DFT results

DFT-PBE gives Al3As2P (Imm2, #44) a mean atomic volume of 22.6 Å³ per atom.
DFT (LDA) gives PbTiO3 (I4/mcm) a mean atomic volume of 11.7 Å³ per atom. In the lab, PbTiO3 (P4mm) shows a volume of 12.66 Å³/atom (90 K, diffraction).
DFT-PBE predicts that Zr2Zn (I4/mmm, #139) has a mean atomic volume of 20.5 Å³ per atom.
CHGNet 0.3.0 (machine-learned potential) predicts that MnVO3 (R3c, #161) has a mean atomic volume of 10.8 Å³ per atom.
SevenNet-l3i5 (machine-learned potential) predicts that La3LuO6 (Cm, #8) has a mean atomic volume of 16.0 Å³ per atom.
MACE-MPA-0 (machine-learned potential) predicts that BaSrHfPbO6 (Pmmm, #47) has a mean atomic volume of 15.3 Å³ per atom.
AM05 gives RbLaO2 (R-3m, #166) a mean atomic volume of 19.6 Å³ per atom. Experiment gives it a volume of 19.82 Å³/atom (diffraction).
MACE-MPA-0 (machine-learned potential) predicts that ordered NiGe0.5Si0.5 (P2_1/m, #11) has a mean atomic volume of 12.9 Å³ per atom.
bond-order (force field) predicts that ordered Cd0.5Zn0.5Te (P3m1, #156) has a mean atomic volume of 30.7 Å³ per atom.
PET-OMat-S (machine-learned potential) gives Mg6SiGe2 (Immm, #71) a mean atomic volume of 21.8 Å³ per atom.
DFT-r2SCAN predicts that YSc2GaN4 (P1, #1) has a mean atomic volume of 11.9 Å³ per atom.
DFT-r2SCAN gives Pb2SnSeTe2 (Cm) a mean atomic volume of 32.6 Å³ per atom.
DFT-r2SCAN predicts that In2AlSb3 (Pm, #6) has a mean atomic volume of 33.2 Å³ per atom.
SevenNet-l3i5+D3(BJ) (machine-learned potential) predicts that La2YScO6 (R3) has a mean atomic volume of 14.6 Å³ per atom.
DFT-PBEsol gives Li4NF (I41/a) a mean atomic volume of 9.6 Å³ per atom.
DFT-PBEsol gives SnAu2Ag4In5 (Cm, #8) a mean atomic volume of 20.6 Å³ per atom.